{"compound": "dysprosium oxide chloride", "space_group": "P4/nmm, #129", "method": "PBE", "volume per atom [Å^3/atom]": 17.2}
{"compound": "lacunar spinel GaMo4Se8", "method": "r2SCAN", "volume per atom [Å^3/atom]": 20.7, "experimental value": "volume 20.28 Å³/atom (300 K, diffraction)"}
{"compound": "Hf3Ir", "space_group": "Pm-3n, #223", "method": "PBE", "volume per atom [Å^3/atom]": 19.4}
{"compound": "lithium selenoindate", "space_group": "R-3m, #166", "method": "r2SCAN", "volume per atom [Å^3/atom]": 21.7}
{"compound": "anti-CdI2-type dititanium monoxide", "method": "PBE", "volume per atom [Å^3/atom]": 12.3}
{"compound": "Na3Sb7", "space_group": "P6_3mc, #186", "system": "spin polarization neglected", "method": "r2SCAN", "volume per atom [Å^3/atom]": 41.3}
{"compound": "barium titanium trisulfide", "space_group": "P6_3/mmc, #194", "method": "r2SCAN+rVV10", "volume per atom [Å^3/atom]": 22.6}
{"compound": "PbI2", "space_group": "Fm-3m", "method": "PBE", "volume per atom [Å^3/atom]": 42.1, "experimental value": "PbI2 (R-3m): volume 41.84 Å³/atom (diffraction)"}
{"compound": "KVN2", "space_group": "I-42d", "method": "PBE", "volume per atom [Å^3/atom]": 16.4}
{"compound": "BaSrF4", "space_group": "P-6", "method": "r2SCAN", "volume per atom [Å^3/atom]": 16.3}
{"compound": "Te4O11F2", "space_group": "C2/c, #15", "method": "r2SCAN", "volume per atom [Å^3/atom]": 11.6}
{"compound": "C2H4O2Se2", "space_group": "P2_1, #4", "method": "r2SCAN+D4", "volume per atom [Å^3/atom]": 15.8}